When Cs3LiSi5 (space group P4mm) is calculated with DFT (r2SCAN), the E_form is -0.04 eV atom⁻¹.
When BaThS6 (space group Pm-3) is calculated with DFT (r2SCAN), the net magnetic moment μ is 0.00 μB/atom.
We ran DFT-PBE on silicon(IV) oxide (SiO2) (space group P6_3/mmc) and found that its E_form is -2.76 eV atom⁻¹. As measured, SiO2 (α) has a formation enthalpy of -910.7 kJ/mol (single crystal, 298.15 K, calorimetry).
We ran DFT (r2SCAN) on potassium azide (KN3) (space group C2/m) (remark: without LO-TO splitting) and found that its highest-frequency Γ mode without LO–TO splitting is 2148 cm⁻¹. In experiments on KN3 (I4/mcm), the highest zone-centre phonon is 2030 cm⁻¹ (powder, IR spectroscopy).
We ran DFT (r2SCAN) on Li2BaAg (space group P4/nmm) and found that its net magnetic moment μ is 0.00 μB/atom.
We ran hybrid DFT (HSE06) on LaCuCdAs2 (space group P3m1) and found that its computed band gap Eg is 0.63 eV.
When Ti3Mn3GeAs2 (space group P-62m) is calculated with DFT (r2SCAN), the net magnetic moment μ is 0.86 μB/atom.
When Hg3Au2S4 (space group C222) is calculated with r2SCAN+rVV10, the E_form is -0.09 eV atom⁻¹.